ZrTlCsF₆ (P312) | HSE06 | computed band gap 6.2 eV
Hf₃C₂ (P3̄m1), keeping the Sc₃C₂ lattice | r²SCAN | computed band gap 0.0 eV
W2VMoC4 (R3m), on the lattice of Ti2VMoC4 | r²SCAN+SOC | computed band gap 0.0 eV
In2TaNbO8 (P2), +0.75% biaxial strain in the (010) plane | HSE06 | computed band gap 4.9 eV
Al₃GaP₂Sb₂ (P4̄m2), ε_[001] = -1%, uniaxial | HSE06 | computed band gap 1.4 eV
InNbTi₂ (P4/mmm) | PBEsol | computed band gap 0.0 eV
GaVO4 (I-4) | PBEsol | computed band gap 3.4 eV
LiSc2TaO6 (R3), +2.25% biaxial strain in the (0001) plane, other dimensions held | r²SCAN | computed band gap 4.6 eV
Ga₂BaSb (P4mm) | HISS | computed band gap 0.0 eV
NaMg4PAs2 (P4/mmm) | evGW0@r²SCAN | computed band gap 1.6 eV
GeSi₂ (P3̄m1), (0001) in-plane biaxial strain of -0.5% | evGW@r²SCAN | computed band gap 1.1 eV
GaCuC₄N₄ (P4̄3m) | DD-r²SCANH | computed band gap 6.6 eV
TiTaAlN (P-6m2) | PBEsol+DMFT | computed band gap 0.0 eV
hexagonal lithium iodate, under an applied pressure of 2.5 GPa | LDA | computed band gap 2.5 eV; vs expt.: LiIO3 (P63) at ambient pressure: band gap = 4.37 eV (room-temperature experimental gap)
germanium ditelluride (GeTe₂) (P2₁/c), under an applied pressure of 1.5 GPa | rVV10 | computed band gap 0.0 eV; vs expt.: GeTe2 (phase not stated): optical gap = 0.81 eV (film, annealed at 160 °C, partly crystallised, Tauc plot)
AuLuSrS₃ (Cmcm) | DD-RSH-CAM | computed band gap 3.1 eV
Pt₂PdMnO₆ (Cmmm) | HISS (remark: not the ground state; doubtful) | computed band gap 2.7 eV
Rh2ZnIn (P4/mmm), +2% biaxial strain in the (110) plane | HISS | computed band gap 0.0 eV
In₂Rb₂SiGe₃O₁₂ (P1), keeping the K₂In₂SiGe₃O₁₂ lattice | LDA | computed band gap 2.8 eV
GaInCu₂S₄ (I4̄), +1.8% shear, axes [001] and [110] | HISS | computed band gap 2.4 eV
ScInN2 (I41/amd) | PBEsol | computed band gap 1.5 eV
ZrNa₂K₂Se₄ (C2/m) | HSE06 | computed band gap 1.8 eV
SrGa2 (P6/mmm) | HSE06 | computed band gap 0.0 eV
InGaAsBi (P3m1) | WC | computed band gap 0.0 eV
Be₂PbSnSeTe₃ (Pm) | r²SCAN50+SOC | computed band gap 2.1 eV
chalcopyrite ZnSnP2 (I-42d) | HSE06 | computed band gap 1.7 eV; vs expt.: band gap = 1.66 eV (chalcopyrite, at Γ)
ZnGa4P4S (R3m) | GW (G0W0@r²SCAN) | computed band gap 2.3 eV
silica (SiO₂) (P6₃22), +3.38% shear, axes [112̄0] and [11̄00] | GW (G0W0@HSE06) | computed band gap 9.2 eV; vs expt.: unstrained SiO2 (phase not stated): band gap = 9.0 eV (300 K)
AlGa₃BAs₅ (Imm2) | HSE03 | computed band gap 1.1 eV
In₄SbBi₃ (P4̄3m) | r²SCAN+D3(BJ)+SOC | computed band gap 0.0 eV
AgLaSn (P4/nmm) | HSE06 | computed band gap 0.0 eV
Bi₂BaB₂O₇ (R32) | MS-PBEl | computed band gap 2.7 eV